rhombohedral Al$_2$BiLaO$_6$ (space group R3, rhombohedral) | DFT (PBE) | formation energy -2.6 eV per atom
Ru2Si5 (space group P4/mmm) | PBE+D2 (remark: doubtful: it includes the strain energy of another functional's geometry) | formation energy -0.2 eV per atom
Sb4P3Cl3 (space group Cm) | DFT (PBE) | formation energy -0.2 eV per atom
matlockite-type BaFI (space group P4/nmm) | PET-MAD-S 1.6 (machine-learned potential) | formation energy -3.3 eV per atom
rhombohedral LaO$_6$SbSc$_2$ (space group R32, rhombohedral) | MACE-MPA-0 (machine-learned potential) | formation energy -3.0 eV per atom
orthorhombic N$_4$NbTa$_2$Zr (space group Cmmm, orthorhombic) | rSCAN (remark: doubtful: it includes the strain energy of another functional's geometry) | formation energy -1.3 eV per atom
Ge2SbBiTe5 (space group P3m1) | SCAN (remark: doubtful: it includes the strain energy of another functional's geometry) | formation energy -0.1 eV per atom
Fe3NiP4O16 (space group Pm) | PBE+U | formation energy -2.2 eV per atom
rhombohedral Mg$_5$S$_4$Te (space group R3m, rhombohedral) | DFT (PBEsol) | formation energy -1.3 eV per atom
c-zirconium dioxide | DFT (r2SCAN) | formation energy -3.7 eV per atom [measured: ZrO2 (baddeleyite, P21/c): formation enthalpy = -258.2 kcal/mol, or -3.732 eV/atom]
cubic CoFe$_7$ (space group Im$\bar{3}$m, cubic) | PET-OMat-S (machine-learned potential) | formation energy 0.0 eV per atom
tetragonal NiSi$_2$Zr (space group P4/mmm, tetragonal) | DFT (PBE) | formation energy -0.5 eV per atom
tetragonal C$_4$MgOs$_2$V (space group P4mm, tetragonal) | PET-OMAD-S (machine-learned potential) | formation energy 0.7 eV per atom
hexagonal Ga$_2$SeTe (space group P$\bar{6}$m2, hexagonal), P$\bar{6}$m2-ordered, unlike-pair fraction 5% | DFT-LDA (remark: doubtful: it includes the strain energy of another functional's geometry) | formation energy -0.4 eV per atom
hexagonal ISbTa (space group P$\bar{6}$m2, hexagonal) | SevenNet-l3i5 (machine-learned potential) (remark: doubtful: it includes the strain energy of another functional's geometry) | formation energy -0.1 eV per atom
orthorhombic Li$_2$TiO$_3$ (lithium metatitanate) (space group Immm, orthorhombic) | MACE-MPA-0 (machine-learned potential) | formation energy -2.7 eV per atom [measured: Li2TiO3 (C2/c): formation enthalpy = -1670.7 kJ/mol (298.15 K)]
trigonal S$_2$Se$_2$VW (space group P3m1, trigonal) | DFT (PBE) (remark: doubtful: it includes the strain energy of another functional's geometry) | formation energy -0.8 eV per atom
hexagonal Bi$_3$Sr$_5$ (space group P6$_3$/mcm, hexagonal) | PET-OMAD-S (machine-learned potential) | formation energy -0.9 eV per atom
monoclinic Cd$_2$Cl$_8$KY (space group Cm, monoclinic) | PET-OMAD-S+D3(BJ) (machine-learned potential) | formation energy -1.6 eV per atom
orthorhombic O$_2$Se$_2$TaV (space group Cmmm, orthorhombic) | DFT (PBEsol) | formation energy -1.5 eV per atom
cubic GaLi$_3$SrTe$_4$ (space group P$\bar{4}$3m, cubic) | PW91 | formation energy -0.8 eV per atom
MnP-type nickel monosilicide (space group Pnma, orthorhombic) | LAK (remark: doubtful: it includes the strain energy of another functional's geometry) | formation energy -0.3 eV per atom [measured: formation enthalpy = -86.3 kJ/mol, or -0.447 eV/atom]
orthorhombic Cl$_2$CsNa (space group Cmcm, orthorhombic) | DFT (PBE) | formation energy -1.9 eV per atom
SbNbC2 (space group P63mc) | DFT (PBEsol) (remark: doubtful: it relaxed to a cell whose proportions differ from the given one's by over 8%) | formation energy 0.8 eV per atom
monoclinic AlBNP (space group Cm, monoclinic) | PET-OMat-S (machine-learned potential) (remark: doubtful: it includes the strain energy of another functional's geometry) | formation energy -0.4 eV per atom
orthorhombic Lu$_3$O$_7$Ta (space group C222$_1$, orthorhombic) | DFT (r2SCAN) (remark: doubtful: it includes the strain energy of another functional's geometry) | formation energy -3.7 eV per atom
Th2AlAu3 (space group P-6m2) | DFT (r2SCAN) | formation energy -0.7 eV per atom
monoclinic Al$_2$Ga$_3$InN$_6$ (space group Pm, monoclinic) | SevenNet-l3i5 (machine-learned potential) | formation energy -0.7 eV per atom
ErPrFe2Ge4 (space group Immm, orthorhombic) | DFT (PBE) | formation energy -0.5 eV per atom
In2GaAlSb4 (space group P3m1, No. 156) | DFT (PBE) | formation energy -0.1 eV per atom
orthorhombic CaO$_4$TlV (space group P2$_1$2$_1$2$_1$, orthorhombic) | PBE+U | formation energy -2.5 eV per atom
tetragonal O$_5$VW (space group I4mm, tetragonal) | DFT (PBEsol) (remark: doubtful: it includes the strain energy of another functional's geometry) | formation energy -2.1 eV per atom